First-principles data

r2SCAN meta-GGA run on matlockite-type BaClF (space group P4/nmm) finished: atomic volume = 23.4 Å³ per atom; vs lab value: volume = 23.25 Å³/atom (diffraction)
r2SCAN meta-GGA run on KSrOsO4 (space group I4mm) finished: atomic volume = 13.9 Å³ per atom
r2SCAN meta-GGA run on LaIrGa6 (space group P4/mmm) finished: atomic volume = 18.9 Å³ per atom
r2SCAN meta-GGA run on Hf3Zn4Al2 (space group C2/m) finished: atomic volume = 16.8 Å³ per atom
r²SCAN+rVV10 run on CH4N2S (space group Pmc21) finished: atomic volume = 10.5 Å³ per atom
r2SCAN meta-GGA run on Ti4Nb3Bi (space group P4/mmm) finished: atomic volume = 18.3 Å³ per atom
r2SCAN meta-GGA run on Y2Rh3ZnSi4 (space group P-4m2) finished: atomic volume = 16.6 Å³ per atom
r2SCAN meta-GGA run on Rb2KAlF6 (space group Fm-3m) finished: atomic volume = 16.2 Å³ per atom
r2SCAN meta-GGA run on Zr2Co3Sn2 (space group R3m) finished: atomic volume = 16.9 Å³ per atom
r²SCAN+U run on Ba3FeSb2O9 (space group C2/m) finished: atomic volume = 13.8 Å³ per atom
r²SCAN+rVV10 run on HgScCl3 (space group R-3) finished: atomic volume = 30.5 Å³ per atom
r2SCAN meta-GGA run on V2PtN (space group R-3m) finished: atomic volume = 11.7 Å³ per atom
r2SCAN meta-GGA run on SrGa2Sn (space group Pnma) finished: atomic volume = 25.4 Å³ per atom
r2SCAN meta-GGA run on KNa3Cu2As2 (space group Pm) finished: atomic volume = 22.6 Å³ per atom
r2SCAN meta-GGA run on Ti5CrFe4 (space group P4/mmm) finished: atomic volume = 13.0 Å³ per atom
r2SCAN meta-GGA run on Sc2NiP2 (space group P6_3/mmc) finished: atomic volume = 16.3 Å³ per atom